DFT results

Measurements on YRh2 (Fd-3m) find a = 7.459 Å (C15 Cu2Mg type).
Task: estimate the PBEsol result for YRh2 (space group Fd-3m).
Answer: lattice constant a 7.447 Å, D_calc 9.478 g/cm^3, mean nearest-neighbour distance 2.785 Å, shortest center-to-vertex distance in the Y coordination polyhedron 3.088 Å and maximum first-shell bond length around yttrium 3.225 Å

Q: What does PBEsol give for a freestanding sheet of ordered Sn0.5Ge0.5Bi2Se4?
A: The average electron effective mass is 0.11 m0.

Q: What does PBE give for Ta3W2C5 (space group Immm) (+0.5% biaxial strain in the (001) plane)?
A: The V/N is 11.0 Å³/atom.

Task: estimate the PBE result for WRe (space group Cmmm) (+1% biaxial strain in the (100) plane).
Answer: DOS within ~0.2 eV of E_F 0.859 states/eV per atom, ⟨v_F⟩ 6.654 10⁵ m/s, elastic strain energy 4.426 meV atom⁻¹ and mean biaxial stress (tension positive) 4.245 GPa

Q: What does revTPSS give for ordered Cd0.75Zn0.25S0.75Se0.25 (space group R3m) (remark: doubtful: it includes the strain energy of another functional's geometry)?
A: The E_f is -0.58 eV per atom.

In the lab, unstrained BAs (cubic (zinc blende), F-43m) shows a band gap of 1.82 eV (single crystal, 300 K, UV-visible absorption).
Task: estimate the GW (G₀W₀@PBE) result for boron monoarsenide (space group F-43m) (on the lattice of BP).
Answer: computed electronic band gap 1.61 eV

Task: estimate the GFN1-xTB (tight binding) result for ordered In0.75Al0.25N (space group R3m) (+1.6% biaxial strain in the (0001) plane, other dimensions held).
Answer: elastic strain energy 4.602 meV atom⁻¹ and mean biaxial stress (tension positive) 2.762 GPa

Q: What does PBE give for ordered PbZr0.5Hf0.5O3 (space group Pmm2) (+0.8% uniaxial strain along [001])?
A: The elastic strain energy is 0.237 meV atom⁻¹ and the uniaxial stress (tension positive) is 0.801 GPa.

Q: What does HSE06@PBE give for a sheet of Cd3Pb2SiCl18?
A: The computed electronic band gap is 2.71 eV.

Experiment gives Fe2H3P3O9 (P63/m) a volume of 12.07 Å³/atom (293 K, diffraction).
Task: estimate the MACE-MPA-0 (machine-learned potential) result for Fe2H3P3O9 (space group P6_3/m) (remark: not the ground state).
Answer: V/N 13.3 Å³/atom

Q: What does PBEsol give for ZrWN2 (space group P4/mmm)?
A: The DOS within ~0.2 eV of E_F is 0.504 states/eV per atom and the ⟨v_F⟩ is 6.255 10⁵ m/s.

Task: estimate the PBE result for CrVO4-type PVO4 (spins ferromagnetic) (remark: doubtful: it includes the strain energy of another functional's geometry).
Answer: E_f -2.21 eV per atom

Q: What does PBE give for RuNbO4 (space group Cmmm)?
A: The V/N is 11.5 Å³/atom.

Task: estimate the SCAN result for PtMoS4 (space group Imma).
Answer: V/N 20.0 Å³/atom

Q: What does AM05 give for LiBa2LaTi4O12 (space group I4/mmm) (remark: doubtful: it includes the strain energy of another functional's geometry)?
A: The E_f is -3.18 eV per atom.

Q: What does optB88-vdW give for Ba2ZrPbO6 (space group I4/m) (remark: doubtful)?
A: The harmonic mean of the directional hole effective masses is 2.894 m0.

Measurements on Al2O3 (C2/m) find a = 11.795, b = 2.91, c = 5.621 Å (powder, diffraction structure refinement, on the paper's own axes). Measurements on unstrained Al2O3 (θ, monoclinic, C2/m) find a density of 3.56 g/cm³.
Q: What does PBE give for theta-Al2O3 (space group C2/m) (+1% biaxial strain in the (001) plane)?
A: The lattice constant a is 12.05 Å, the lattice parameter b is 2.971 Å, the unit cell dimension c is 5.647 Å, the D_calc is 3.456 g/cm^3, the mean nearest-neighbour distance is 1.807 Å and the shortest center-to-vertex distance in the O coordination polyhedron is 1.771 Å.

Task: estimate the PBE result for CrNBr (space group Cmmm) (at 6 GPa).
Answer: DOS within ~0.2 eV of E_F 0.482 states/eV per atom and near-E_F spin polarization 70.47 %

Task: estimate the AM05 result for MnCoAs (space group P4/nmm) (+2% biaxial strain in the (001) plane).
Answer: net magnetic moment μ 1.05 μB/atom

Task: estimate the PBEsol result for PbGe2C (space group R3m) (-1.6% biaxial strain in the (11-20) plane).
Answer: unit cell dimension c 18.81 Å, D_calc 7.503 g/cm^3, mean nearest-neighbour distance 2.161 Å, shortest center-to-vertex distance in the C coordination polyhedron 1.961 Å, maximum first-shell bond length around carbon 1.961 Å and strain along the (11-20) plane normal 0.934 %

Q: What does PET-OMat-S (machine-learned potential) give for ordered Sc0.5In0.5N (space group P-6m2) (+3.6% uniaxial strain along [0001], other dimensions held)?
A: The lowest zone-center optical phonon frequency (negative if imaginary) is -136.8 cm^-1.

Task: estimate the PBE result for W7Mo (space group P-4m2) (+0.8% uniaxial strain along [001]).
Answer: mean strain normal to the load axis -0.157 %

Q: What does PBE+D3(BJ) give for ordered WS1.25Se0.75 (space group Pm) (Pm order with 55% unlike pairs)?
A: The E_f is -0.80 eV per atom.

Q: What does SCAN give for Li2ZnSnH8 (space group P-1) (at 5 GPa)?
A: The computed direct gap E_g,dir is 2.219 eV.

Q: What does PBEsol give for ordered Cd0.75Hg0.25S0.75Se0.25 (space group Pm)?
A: The bulk elastic modulus is 58 GPa.

Task: estimate the revPBE result for FeCo2Pt (space group P2/m) (+3.38% shear strain between [010] and [100]).
Answer: DOS within ~0.2 eV of E_F 0.897 states/eV per atom, ⟨v_F⟩ 2.976 10⁵ m/s, near-E_F spin polarization -62.85 % and maximum spin magnetic moment on a single atom 2.717 Bohr magnetons

Q: What does PBE give for Mn2Co4GaSn (space group R-3m) (remark: doubtful: it includes the strain energy of another functional's geometry)?
A: The E_f is -0.15 eV per atom.

Q: What does PBEsol give for calcium ruthenium trioxide (space group I4/mcm)?
A: The net magnetic moment μ is 0.07 μB/atom.

Task: estimate the PBEsol result for CuC6 (space group P6/mmm).
Answer: D_calc 3.725 g/cm^3, mean nearest-neighbour distance 1.556 Å, lattice constant a 4.328 Å and mean bond length between the Cu site and its 12 nearest neighbours 2.363 Å

Q: What does Stillinger-Weber (force field) give for a sheet of Mo2SeS3 (+0.8% biaxial strain in its plane) (remark: without LO-TO splitting)?
A: The top zone-centre optical mode is 498 cm^-1.

Q: What does PBE give for PtNiGeSi (space group Pm) (+1% biaxial strain in the (010) plane)?
A: The DOS within ~0.2 eV of E_F is 0.373 states/eV per atom, the elastic strain energy is 1.617 meV atom⁻¹ and the mean biaxial stress (tension positive) is 1.804 GPa.

Task: estimate the PBE+D3(BJ) result for MgCuPI (space group R3m).
Answer: D_calc 4.608 g/cm^3, mean nearest-neighbour distance 2.545 Å, lattice constant a 3.873 Å, unit cell dimension c 20.45 Å and mean bond length between the I site and its 3 nearest neighbours 2.873 Å